Simulation summary

Within DFT-HSE06, the lutetium indium tin oxide Lu2InSn3O6 in C2/m (-3% (010) biaxial strain) is found to have a density of states within about 0.4 eV of the Fermi level of 0.109 states/eV per atom and a mean in-plane stress, positive in tension of -7.255 GPa. AlB3N2As2 in Cmm2 was studied in DFT (LDA), where its density of states within about 0.4 eV of the Fermi level equals 0.223 states/eV per atom and its highest zone-centre vibration of the computed cell equals 855.5 cm⁻¹. Within DFT-r2SCAN, WTa3Se4Te4 in P3m1 is found to have a density of states within about 0.4 eV of the Fermi level of 0.574 states/eV per atom. cubic ReO3 was studied in DFT-r2SCAN, where its density of states within about 0.4 eV of the Fermi level equals 0.213 states/eV per atom, its Drude plasma energy (mean over directions) equals 5.857 eV and its resistivity times mean free path, ρλ (mean over directions) equals 13.00 10⁻¹⁶ Ω m². Experimentally, ReO3 (Pm-3m) has a plasma energy of 5.5 eV (by Drude analysis of optical data, on a bulk sample). Within DFT-HSE06, Pt4Ni in I4/m is found to have a density of states within about 0.4 eV of the Fermi level of 0.634 states/eV per atom, a spin polarisation near the Fermi level of -35.10 % and a largest spin moment on one atom of 1.047 μB. Within HSE12s, MoIr3Al2 in P4/mmm is found to have a density of states within about 0.4 eV of the Fermi level of 0.190 states/eV per atom. Within DFT-HSE06, rocksalt YSb is found to have a density of states within about 0.4 eV of the Fermi level of 0.081 states/eV per atom. Ca2Co4B4ON in Cmmm (uniaxial [100] strain of -1.2%) was studied in DFT-r2SCAN, where its density of states within about 0.4 eV of the Fermi level equals 0.496 states/eV per atom, its energy relative to the unstrained cell equals 1.496 meV/atom and its uniaxial stress, positive in tension equals -4.059 GPa.